DFT results

Task: estimate the r2SCAN+rVV10 with HSE06 band edges result for a Vac$_\text{As}$ center in GeAsSe (Pnna) (growth conditions giving the lowest defect formation energy).
Answer: formation energy with Fermi level in mid gap 1.88 eV

Q: What does r2SCAN with HSE06 band edges give for a Sn$_\text{Al}$ center in Al$_7$BN$_8$ (Cm) (4b position, fractional coordinates 0.34, 0.24, 0.17, optimal growth conditions for forming the defect)?
A: The formation energy with Fermi level in mid gap is 1.94 eV.

Q: What does r²SCAN give for a randomly mixed alloy of Sc$_{0.875}$Bi$_{0.125}$VO$_4$ (I4$_1$/amd)?
A: The mixing energy is 9.0 meV/atom, the interaction parameter is 0.496 eV per shared site, the density is 4.15 g/cm³ and the volume above Vegard's law is 0.1 %.

Task: estimate the r²SCAN result for the V$_4$WMo$_3$(010) surface (Pmmm) (top layer V$_2$Mo$_2$, then V$_2$WMo).
Answer: work function 4.67 eV

Task: estimate the r2SCAN+rVV10 result for VOF$_3$ (vanadium oxytrifluoride) (P2$_1$/c).
Answer: exfoliation energy 14.6 meV/Å², exfoliation energy 30 meV/atom, layer ionisation energy 10.01 eV and layer electron affinity 6.85 eV

Task: estimate the HSE result for the (001) surface of ZrSe3 (P21/m) (ending in 2 Se over Zr, from the bulk band edges).
Answer: electron affinity 4.76 eV

Task: estimate the r²SCAN result for the Mn$_3$Sn$_2$Ge(10$\bar{1}$0) surface (P6/mmm) (top layer MnGe, then Sn).
Answer: work function 4.28 eV

Q: What does HSE give for a randomly mixed alloy of CuGaTeSe (I$\bar{4}$2d)?
A: The calculated band gap with spin-orbit coupling is 1.08 eV and the calculated gap bowing is 0.88 eV.
Experiment gives CuGaTeSe (I-42d) a band gap of 1.5 eV (film, optical transmittance and reflectance).

Q: What does HSE give for the Zr$_\text{Si}$-N$_\text{O}$ associate in alpha-quartz silica?
A: The transition level above valence band (+2/+1) is 1.55 eV, the transition level below conduction band (+2/+1) is 6.24 eV, the transition level above valence band (+1/0) is 1.77 eV, the transition level below conduction band (+1/0) is 6.02 eV, the transition level above valence band (0/-1) is 3.57 eV and the transition level below conduction band (0/-1) is 4.21 eV.

Task: estimate the r2SCAN+rVV10 with HSE06 band edges result for a N$_\text{Se}$ center in BaSe$_3$ (barium triselenide) (P$\bar{4}$2$_1$m) (Wyckoff 2c, x = 0, y = 0.5, z = 0.17, in the chemical potential limit that most favors the defect).
Answer: formation energy with Fermi level at valence band top (charge +1) 3.35 eV, formation energy with Fermi level at valence band top (charge 0) 3.65 eV and formation energy with Fermi level at valence band top (charge -1) 4.78 eV

Task: estimate the r²SCAN result for the (201) surface of Mg3ZnO4 (Cmmm) (ending in Mg3ZnO4 over Mg3ZnO4).
Answer: outer atoms move out from slab middle (O) 0.02 Å, outer atoms move out from slab middle (Mg) -0.02 Å and outer atoms move out from slab middle (Zn) -0.02 Å

Task: estimate the r2SCAN+rVV10 result for the AgTe$_2$Se$_4$(010) surface (P$\bar{1}$) (top layer half a layer of Ag, then Se).
Answer: surface energy 0.29 J/m2

Task: estimate the r2SCAN with HSE06 band edges result for a Vac$_\text{Al}$ center in yttrium aluminum garnet (YAG) (Wyckoff 24d, x = 0.38, y = 0, z = 0.25).
Answer: zero phonon line (electron capture at charge -2) 3.25 eV, relaxation energy (electron capture at charge -2) 1.34 eV, mean phonon energy (electron capture at charge -2) 60 meV, lower bound on the Huang Rhys factor (electron capture at charge -2) 22.5, classical barrier to nonradiative capture (electron capture at charge -2) 0.68 eV and emission peak if radiative (electron capture at charge -2) 1.91 eV

Task: estimate the HSE result for the MgCuAs(100) surface (P4/nmm) (top layer MgCuAs, then MgCuAs, from the bulk band edges).
Answer: ionization energy 4.20 eV

Q: What does r²SCAN give for the (010) surface of SrIrO4 (C2/c) (ending in SrO2 over Ir, from the bulk band edges)?
A: The ionization energy is 4.32 eV.

Q: What does r²SCAN give for the (112) surface of BaAg2Ge2 (I4/mmm) (ending in Ge over BaAg2)?
A: The surface energy is 0.68 J/m2.

Q: What does r²SCAN give for the (011) surface of WMn2B4 (Immm) (ending in B over B and Mn)?
A: The outer atoms move out from slab middle (B) is -0.09 Å.

Q: What does HSE give for SbAs$_2$P (Pm)?
A: The calculated layer band gap is 1.34 eV.

Task: estimate the HSE result for Si vacancy in beta-Y2Si2O7 (C2/m).
Answer: transition level above valence band (+2/+1) 1.61 eV, transition level below conduction band (+2/+1) 4.99 eV, transition level above valence band (+1/0) 2.40 eV, transition level below conduction band (+1/0) 4.20 eV, transition level above valence band (0/-2) 2.94 eV and transition level below conduction band (0/-2) 3.65 eV

Task: estimate the r2SCAN with HSE06 band edges result for P vacancy in ZnAlPSe (R3m) (remark: further charges may be stable).
Answer: emission width at 300 K (hole capture at charge 0) 0.40 eV

Task: estimate the r²SCAN result for the Pd$_3$B(10$\bar{1}$1) surface (P6$_3$22) (top layer half a layer of Pd, then Pd and Pd).
Answer: tensile surface stress averaged over directions 1.4 N/m

Task: estimate the HSE result for a Ca$_\text{i}$ center in larnite (dicalcium silicate) (remark: further charges may be stable).
Answer: transition level above valence band (+2/0) 5.33 eV and transition level below conduction band (+2/0) 1.31 eV

Task: estimate the r²SCAN result for a randomly mixed alloy of Mn$_5$Si$_{0.75}$Ge$_{2.25}$ (P6$_3$/mcm).
Answer: formation energy -0.23 eV/atom

Q: What does r²SCAN give for a single Cu ↔ Ti site swap in Ti$_2$Cu (I4/mmm) (charge: 0)?
A: The energy to exchange two nearby atoms is 1.83 eV.

Q: What does r2SCAN+rVV10 give for the Cd$_2$GeSiAs$_4$(110) surface (I$\bar{4}$) (top layer As, then CdGe, from the bulk band edges)?
A: The electron affinity is 4.42 eV.

Task: estimate the r²SCAN result for the Mg$_2$WO$_5$(001) surface (Cmcm) (top layer Mg, then O, from the bulk band edges).
Answer: electron affinity 4.44 eV

Q: What does r²SCAN give for the hcp scandium(10$\bar{1}$0) surface (top layer Sc, then Sc)?
A: The tensile surface stress averaged over directions is 0.7 N/m.

Task: estimate the r2SCAN+rVV10 result for PtSeS (R-3m).
Answer: calculated least direct gap with spin-orbit coupling 1.01 eV

Task: estimate the r2SCAN+U result for the BiFe(SeO$_3$)$_3$(001) surface (P2$_1$2$_1$2$_1$) (top layer Se, then O, from the bulk band edges).
Answer: electron affinity 4.08 eV

Q: What does r²SCAN give for the LaCo$_5$P$_3$(100) surface (Cmcm) (top layer LaCo$_5$P$_3$, then LaCo$_5$P$_3$)?
A: The tensile surface stress averaged over directions is 0.9 N/m.

Task: estimate the HSE result for S on P's site next to a vacancy of In in zinc-blende InP (F-43m) (remark: S_P–v_In can rearrange into a lower defect; v_In(0) can rearrange into a lower defect; the host may rearrange around v_In(0); v_In can rearrange into a lower defect).
Answer: binding energy (positive if they attract) (between neutral defects) 1.67 eV

Task: estimate the r2SCAN+rVV10 with HSE06 band edges result for a Vac$_\text{Tl}$ center in Tl$_2$SiS$_3$ (P$\bar{1}$) (2i site at (0.31, 0.26, 0.61), under the growth conditions most favorable for the defect) (remark: further charges may be stable).
Answer: formation energy with Fermi level in mid gap 0.16 eV